DFT results

* Ba1 Cd2 P2 [P-3m1, trigonal], -3% biaxial strain in the (11-20) plane: HSE06@PBE computed Eg 1.31 eV [lab value: unstrained Ba1 Cd2 P2 (P-3m1): band gap 1.51 eV (extrapolated with Varshni's formula, for 0 K, by photoluminescence)]
* Cd3 S2 Te1 [Cm, monoclinic], Imm2 order: B1WC computed Eg 1.36 eV
* As5 B6 N1 [Pmm2, orthorhombic]: DFT (r2SCAN) computed Eg 0.59 eV
* 2H-silicon carbide, started as wurtzite: WC computed Eg 2.17 eV [lab value: band gap 3.3 eV (2H, indirect)]
* In6 O12 W1 [R-3, rhombohedral], -0.75% biaxial strain in the (11-20) plane: CAM-B3LYP computed Eg 6.89 eV
* La2 Ni1 Sb1 [Pnma, orthorhombic], +2% uniaxial strain along [001]: HSEsol computed Eg 0.00 eV
* As4 Ga2 Sr3 [C2/c, monoclinic]: DFT (r2SCAN) computed Eg 1.08 eV
* Ir1 S1 Sb1 [P2_1/c, monoclinic]: hybrid DFT (HSE06) computed Eg 1.34 eV
* Mo3 Ru4 Zn1 [R-3m, rhombohedral]: r2SCAN+SOC computed Eg 0.00 eV
* NaTaF6 [Fm-3m], +3% biaxial strain in the (111) plane: TM computed Eg 6.53 eV
* CoPdGeSi3 [R3m], on the lattice of CoNiGeSi3: r2SCAN-L computed Eg 0.00 eV
* Al1 K1 S2 [C2, monoclinic]: mBEEF computed Eg 4.08 eV